Experiment gives AgGaTe2 (I-42d) a band gap of 1.32 eV. According to DD-r2SCANH with spin-orbit coupling, chalcopyrite silver gallium telluride has a calculated E_gap of 1.05 eV.
According to r²SCAN, Ti5Si (R32, rhombohedral) has a calculated E_gap of 0.00 eV.
According to r2SCAN+rVV10, InYTe3 (Ama2, orthorhombic) has a calculated E_gap of 1.07 eV.
In experiments on SnBr2 (Pnma), the band gap is 3.4 eV (powder, 300 K, diffuse reflectance). According to HSE, SnBr2 (Pnma) has a calculated E_gap of 3.11 eV.
In the lab, BaCu2SnS4 (P3121) shows a band gap of 1.96 eV (powder). At the r2SCAN+rVV10 level, BaCu2SnS4 (CBTS) (P3121, trigonal) shows a calculated E_gap of 0.77 eV.
At the rev-vdW-DF2 level, Ag2TeS3 (Cc, monoclinic) shows a calculated E_gap of 0.76 eV.
In experiments on CsBi2 (Fd-3m), the band gap is 0 eV (a metal, no gap). At the r2SCAN+rVV10 level, Laves phase CsBi2 (Fd-3m) shows a calculated E_gap of 0.00 eV.
At the HSE level, SiNCl (Pca21, orthorhombic) shows a calculated E_gap of 7.00 eV.
At the r2SCAN+rVV10 level, ZnCd4Se5 (I-4, tetragonal) shows a calculated E_gap of 1.14 eV.
According to HSE, Ga2MgN2 (R-3m, rhombohedral) has a calculated E_gap of 2.35 eV.
According to rev-vdW-DF2, ThRu2Ge2 (I4/mmm) has a calculated E_gap of 0.00 eV.
According to HSE, Ca5NbN5 (Pbcm) has a calculated E_gap of 2.52 eV.